Calculated properties

Crystal, Space group, Case, Functional, Remark, Result, experiment
trigonal AgAlS2, "P3m1, trigonal", +2% [1-100] uniaxial strain, GGA-PBEsol, -, a 3.543 angstrom; length of lattice vector c 6.724 angstrom; mass per unit volume 4.578 g/cm^3; average nearest-neighbour interatomic distance 2.396 angstrom; minimum distance from Ag to its nearest neighbors 2.390 angstrom; longest Ag bond length in the first coordination shell 2.667 angstrom, "unstrained AgAlS2 (chalcopyrite, I-42d): density 3.94 g/cm³; unstrained AgAlS2 (P3m1): a = 3.5, c = 6.84 Å (diffraction)"
Ni2Pt2GeSi3, Pm, -, GGA-PBEsol, doubtful: it includes the strain energy of another functional's geometry, formation energy -0.59 eV per atom, -
V2Ni2Pb, Pmc21, -, GGA-PBE, -, "theoretical gap between occupied and unoccupied bands at the sampled k-points (may overestimate the band gap, reported as 0 below 0.1 eV) 0.00 eV", -
Ga3AlSb2As2, Cm, -, PET-MAD-S 1.6 (machine-learned potential), -, formation energy -0.32 eV per atom, -